formula & space group & functional & bulk modulus K [GPa] & measured \\
\hline
orthorhombic Mo$_{2}$GaFeMg$_{2}$O$_{8}$ & Imm2 & r²SCAN+U & 178 & - \\
CuNiO3 & R-3 & DFT (r2SCAN) & 218 & - \\
hexagonal Cu$_{7}$Pd$_{6}$ & P6$_{3}$/mmc & DFT (r2SCAN) & 172 & - \\
monoclinic V$_{2}$CaO$_{6}$ & C2/m & r²SCAN+rVV10 & 36 & bulk modulus = 49.1 GPa (powder, high-pressure synchrotron X-ray diffraction) \\